Computed values

Y2S2Se in C2/m was studied in hybrid DFT (HSE06), where its ρ equals 3.954 g/cm³, its average nearest-neighbor distance equals 2.744 Å, its lattice parameter a equals 6.777 Å, its cell length b equals 12.38 Å, its unit cell dimension c equals 6.786 Å and its ∠(a, c) of the conventional cell equals 108.8 °.

WPt2S3Se3 in Cm was studied in HSE12, where its calculated VBM–CBM gap equals 0.0 eV.

Within PBEsol+DMFT, Ru2VO6 in Cmmm is found to have a largest screened d-shell local moment in the paramagnetic phase of 0.520 μ_B, an instantaneous d-shell moment (maximum over sites) of 1.633 μ_B and a mass enhancement factor of 1.518.

Within PET-MAD-S 1.6 (machine-learned potential), Nb3Ta2W3 in Immm is found to have a K0 of 154 GPa.

Within HSE06+D3, C12H12Te4 in C2/m (at 4.5 GPa) is found to have a lattice parameter a of 13.52 Å, a cell length b of 6.944 Å, a unit cell dimension c of 6.655 Å, a ρ of 3.575 g/cm³ and an average nearest-neighbor distance of 1.268 Å.

Within DFT-PBEsol, UCuP2 in P4/nmm is found to have a net magnetic moment μ of 0.5 μB per atom. When UCuP2 (I4/mmm) is measured, the net moment is 0.245 μB/atom (by magnetic measurements, on a single crystal).

titanium(IV) selenide in R-3m was studied in DFT (LDA), where its N(E) within ~0.2 eV of EF equals 0.329 states/eV per atom, its average Fermi velocity equals 4.506 10⁵ m/s, its arithmetic mean of the Voigt and Reuss shear moduli equals 14.14 GPa, its isotropic Young's modulus in the Voigt–Reuss–Hill (VRH) scheme equals 38.32 GPa, its C11 equals 119.5 GPa and its C12 equals 28.27 GPa.

YGaB2O6 in R-3 was studied in MACE-MPA-0+D3(BJ) (machine-learned potential), where its volume equals 10 Å^3/atom.